Simulation summary

MgMoO₄ (space group #63) | r2SCAN+rVV10 | enthalpy of formation: -2.51 eV/atom; vs observed: MgMoO4 (C2/m): formation enthalpy -1400 kJ/mol, or -2.419 eV/atom (298 K, Kubaschewski's thermochemical tables)
Mg2Ge3 (space group Pnnm) | DFT-PBEsol | enthalpy of formation: 0.03 eV/atom